First-principles data

When Ba2Ca2As2O in I4/mmm is calculated with r2SCAN + spin-orbit coupling (remark: The undoped crystal's own electrons and holes change the coefficient by 10 μV/K or more up to 10¹⁸ per cm³ at 900 K, and the second set's often at heavier doping and lower temperature too. Those values hang on the gap, and on giving electrons and holes the same relaxation time. r2SCAN usually makes a gap too narrow. HSE06 gives these bands a gap of 0.97 eV), the Seebeck coefficient S of the undoped material at 600 K is -90 μV K⁻¹ and the Seebeck coefficient S of the undoped material at 900 K is -96 μV K⁻¹.
When α-CsHF2 is calculated with r²SCAN, the formation energy is -2.4 eV/atom. When it is measured, the formation enthalpy is -923.9 kJ/mol (298.15 K, evaluated thermochemical table).
We ran r2SCAN + spin-orbit coupling on black P in Cmce (remark: The undoped crystal's own electrons and holes change the coefficient by 10 μV/K or more up to 10¹⁹ per cm³ at 300 K, up to 10¹⁹ at 600 K and up to 10²⁰ at 900 K, and the second set's often at heavier doping and lower temperature too. Those values, of which some even have their sign reversed, hang on the gap, and on giving electrons and holes the same relaxation time. r2SCAN can close a real gap. HSE06 gives these bands a gap of 0.41 eV) and found that its thermoelectric power of the undoped crystal parallel to the a axis at 300 K is 34 μV K⁻¹, its thermoelectric power of the undoped crystal parallel to the a axis at 600 K is -91 μV K⁻¹, its thermoelectric power of the undoped crystal parallel to the a axis at 900 K is -134 μV K⁻¹, its Seebeck coefficient along b at zero doping and T = 300 K is -81 μV K⁻¹, its Seebeck coefficient along b at zero doping and T = 600 K is -88 μV K⁻¹ and its Seebeck coefficient along b at zero doping and T = 900 K is -78 μV K⁻¹.
We ran r2SCAN + spin-orbit coupling on Ag2 Hg1 Se4 Si1 in No. 121 (remark: The undoped crystal's own electrons and holes change the coefficient by 10 μV/K or more up to 10¹⁹ per cm³ at 600 K and up to 10²⁰ at 900 K, and the second set's often at heavier doping and lower temperature too. Those values, of which some even have their sign reversed, hang on the gap, and on giving electrons and holes the same relaxation time. r2SCAN usually makes a gap too narrow. HSE06 gives these bands a gap of 0.94 eV) and found that its intrinsic a-axis conductivity normalised by the relaxation time τ at 300 K is 0.0038 ×10¹⁸ per Ω m s, its intrinsic a-axis conductivity normalised by the relaxation time τ at 600 K is 0.25 ×10¹⁸ per Ω m s, its intrinsic a-axis conductivity normalised by the relaxation time τ at 900 K is 1.2 ×10¹⁸ per Ω m s, its intrinsic c-axis conductivity normalised by the relaxation time τ at 300 K is 0.0022 ×10¹⁸ per Ω m s, its intrinsic c-axis conductivity normalised by the relaxation time τ at 600 K is 0.15 ×10¹⁸ per Ω m s and its intrinsic c-axis conductivity normalised by the relaxation time τ at 900 K is 0.70 ×10¹⁸ per Ω m s.
We ran HSE06 + spin-orbit coupling on electron transport in Ba1 H1 I1 in No. 129 and found that its (PF/τ)_max (300 K) is 3.1 ×10¹⁰ W/(m K² s), its (PF/τ)_max (600 K) is 8.6 ×10¹⁰ W/(m K² s) and its (PF/τ)_max (900 K) is 18 ×10¹⁰ W/(m K² s).
We ran r2SCAN + spin-orbit coupling on hole transport in Cr2 O8 Rb2 Sr1 in No. 166 and found that its (PF/τ)_max (300 K) is 11 ×10¹⁰ W/(m K² s), its (PF/τ)_max (600 K) is 18 ×10¹⁰ W/(m K² s) and its (PF/τ)_max (900 K) is 19 ×10¹⁰ W/(m K² s).
When Ag2 O7 P2 in No. 15 (at 300 K) is calculated with r²SCAN, the lattice contribution to the thermal conductivity along a within one grain of size 100 nm is 2.5 W/(m K), the b-axis κph within one 100 nm crystallite is 1.6 W/(m K) and the grain-interior phonon thermal conductivity parallel to c at 100 nm grain size is 2.1 W/(m K).
We ran PBEsol + spin-orbit coupling on Hf2SnC MAX phase in No. 194 and found that its ħω_p is 4.9 eV, its Fermi velocity vF (rms) is 0.64 ×10⁶ m/s, its DOS at EF summed over both spin channels is 0.38 per eV per atom, its electron–phonon coupling constant λ is 0.34, its transport EPC parameter is 0.35 and its median phonon energy weighted by α_tr²F(ω)/ω is 16 meV.
We ran r²SCAN on Cl1 N1 Zn2 in No. 33 (remark: has imaginary modes) and found that its ωLO,max is 765 cm⁻¹.
We ran r²SCAN on ordered Mg0.25Cd0.5Zn0.25O in No. 74 and found that its rms atomic displacement of magnesium per Cartesian direction at 0 K is 0.051 angstrom, its rms atomic displacement of cadmium per Cartesian direction at 0 K is 0.035 angstrom, its rms atomic displacement of zinc per Cartesian direction at 0 K is 0.042 angstrom and its rms atomic displacement of oxygen per Cartesian direction at 0 K is 0.057 angstrom.
We ran r2SCAN+U on K2 Ni2 O12 S3 in No. 198 and found that its rms atomic displacement of potassium per Cartesian direction at 298 K is 0.143 angstrom, its rms atomic displacement of nickel per Cartesian direction at 298 K is 0.086 angstrom, its rms atomic displacement of sulfur per Cartesian direction at 298 K is 0.078 angstrom and its rms atomic displacement of oxygen per Cartesian direction at 298 K is 0.134 angstrom.
When Al4V2O9 in P-3c1 is calculated with r2SCAN+U (remark: has imaginary modes), the lowest phonon frequency ω_min (imaginary shown as negative) is -41 cm⁻¹ and the maximum phonon wavenumber is 816 cm⁻¹.